Simulation summary

We ran rev-vdW-DF2 on BiMnS3 (C2/m) and found that its volume is 21.7 Å³ per atom.

When monoclinic CoNi2Cu (P2/m, No. 10) (-1.2% biaxial strain in the (010) plane) is calculated with EAM (force field), the volume is 11.0 Å³ per atom.

We ran PBEsol on monoclinic TaVS5 (Pm, No. 6) (at 1.5 GPa) and found that its volume is 19.4 Å³ per atom.

We ran WC on tetragonal Cs2AgSbI6 (cesium silver antimony iodide) (P4/mmm, No. 123) (+2.4% biaxial strain in the (100) plane) and found that its volume is 44.4 Å³ per atom.

Measurements on unstrained ZrGe2 (Cmcm) find a volume of 17.78 Å³/atom (diffraction). We ran PBEsol on orthorhombic ZrGe2 (zirconium digermanide) (Cmcm, No. 63) (+3.6% uniaxial strain along [100]) and found that its volume is 18.0 Å³ per atom.

When orthorhombic Zr2V3W4Mo (Cmm2, No. 35) is calculated with rev-vdW-DF2, the volume is 16.0 Å³ per atom.

We ran PBE on orthorhombic Ti4MoCN4 (Imm2, No. 44) (+1.5% uniaxial strain along [010]) and found that its volume is 9.9 Å³ per atom.

When B4P2AsSb (R3m) is calculated with PET-OMat-S (machine-learned potential), the volume is 13.9 Å³ per atom.

In the lab, unstrained PbTiO3 (P4mm) shows a volume of 12.63 Å³/atom (diffraction). We ran PBE on orthorhombic PbTiO3 (lead titanate) (Amm2, No. 38) (-3% biaxial strain in the (100) plane) and found that its volume is 12.6 Å³ per atom.

When trigonal Sn7Si (P3m1, No. 156) (-1.5% biaxial strain in the (0001) plane) is calculated with GFN1-xTB (tight binding), the volume is 32.1 Å³ per atom.

We ran PBEsol on trigonal Cu2InScO4 (P-3m1, No. 164) and found that its volume is 13.0 Å³ per atom.

We ran PBEsol on MgGa2GeN4 (I-4) and found that its volume is 11.5 Å³ per atom.